1. V$_2$MoCrN$_4$ (#187), in the unit cell of Ta$_2$MoCrN$_4$: DFT (PBEsol) density of states within about 0.2 eV of the Fermi level 0.571 states/eV per atom
2. TaIr2 (Cmcm): DFT (PBEsol) formation energy -0.60 eV per atom
3. ordered Ta$_{0.5}$Nb$_{0.5}$B$_2$ (#47): r2SCAN+SOC (remark: doubtful) density of states within about 0.4 eV of the Fermi level 0.305 states/eV per atom
4. Ta$_2$Nb$_5$ (#139): r2SCAN meta-GGA volume 18.0 Å³ per atom
5. NbWPtCu (Pmm2): DFT-LDA density of states within about 0.2 eV of the Fermi level 0.685 states/eV per atom, mean Fermi velocity 3.918 10⁵ m/s
6. AuPTe (#8), +1.2% uniaxial deformation along [010]: MGGAC density of states within about 0.2 eV of the Fermi level 0.245 states/eV per atom
7. NaNCO (#160), biaxially strained by +2.4% in the (0001) plane: DFT-LDA mean electron effective mass 0.66 electron masses
8. Hf$_3$Ti$_2$S$_5$Se$_5$ (#8), -3% biaxial (010) strain at constant perpendicular cell length: vdW-DF-cx density of states within about 0.4 eV of the Fermi level 0.224 states/eV per atom
9. ScPtAgAl (#216): HSE06 hybrid DFT bulk modulus 134 GPa
10. SrCaPd$_2$Al$_4$Si$_2$ (#5): HSE06 hybrid DFT theoretical band gap 0.00 eV
11. Ba3LaZn4 (P4/mmm): OFR2 density of states within about 0.2 eV of the Fermi level 0.840 states/eV per atom
12. tetradymite-type Sb$_2$SeTe$_2$: rVV10 volume 32.2 Å³ per atom [expt.: volume = 30.32 Å³/atom (302 K, diffraction)]
13. CaTiRhP$_2$ (#119): MACE-MPA-0 (machine-learned potential) shear modulus (Hill average) 46.44 GPa, Young's modulus (Hill average) 117.0 GPa, elastic constant C11 157.0 GPa, elastic constant C12 49.54 GPa, elastic constant C13 53.45 GPa, elastic constant C33 111.5 GPa
14. Ba3PbO5 (P-43m): r2SCAN meta-GGA volume 21.3 Å³ per atom
15. Hg$_2$PoTe (#123), uniaxially strained by +3% along [110], zero transverse strain: r2SCAN+SOC (remark: doubtful) energy relative to the unstrained cell 5.798 meV/atom
16. GeRuSi (Pnma): PET-OMat-S (machine-learned potential) formation energy -0.26 eV per atom
17. Sc$_2$S$_2$Se (#71): r2SCAN meta-GGA theoretical smallest direct gap 1.927 eV
18. VMn$_2$Si (#123), biaxially strained by +3% in the (001) plane: DFT-LDA theoretical band gap 0.00 eV
19. Mn3Si (Fm-3m), -0.5% biaxial strain in the (001) plane: PBEsol+DMFT largest lasting moment of a d shell in the paramagnet 2.193 μB, largest instantaneous moment of a d shell 2.679 μB
20. Ba$_2$CaSeO$_6$ (#225): r2SCAN meta-GGA formation energy -2.43 eV per atom
21. MgPbSe2 (I-42d): DFT-LDA (remark: without LO-TO splitting) highest zone-center phonon frequency 281 cm⁻¹
22. Ag8Al3Ga3 (Pm), Pm order with 42% unlike pairs: HSE06 hybrid DFT theoretical band gap 0.00 eV
23. GeSn$_3$S$_7$Te (#156): HSE06 hybrid DFT density of states within about 0.4 eV of the Fermi level 0.123 states/eV per atom
24. Re$_3$Ru (#44): DFT (PBEsol) density of states within about 0.2 eV of the Fermi level 0.707 states/eV per atom, mean Fermi velocity 5.029 10⁵ m/s
25. AgTlVF$_6$ (#216): DFT (PBEsol) volume 16.9 Å³ per atom
26. ordered InTe$_{0.5}$Se$_{0.5}$ (#156): rev-vdW-DF2 volume 32.9 Å³ per atom
27. niobium monoxide (#119): r2SCAN meta-GGA density 7.175 g/cm³, mean distance to the nearest neighbour 2.132 Å, mean distance from the Nb site to its 4 nearest neighbours 2.132 Å [expt.: NbO (cubic, Pm-3m): density = 7.3 g/cm³ (theoretical density)]
28. CoPt$_4$Ni$_3$Si$_4$ (#6), biaxially strained by -1.5% in the (001) plane: r2SCAN meta-GGA longest distance from Ni to its first shell of neighbours 2.853 Å, strain normal to the (001) plane 1.732 %
29. CdMnSe$_2$ (#160): PBE0 (remark: not the ground state) theoretical band gap 2.10 eV
30. ZrSnS$_2$Se$_2$ (#8), biaxially strained by +1.5% in the (010) plane: DFT (PBEsol) energy relative to the unstrained cell 2.144 meV/atom, mean in-plane stress, positive in tension 1.065 GPa
31. PdPt (#65): r2SCAN meta-GGA density 16.38 g/cm³
32. α-bismuth ferrite: WC largest spin moment on one atom 3.478 μB [expt.: ordered moment = 3.8 μB (for Fe, approximate)]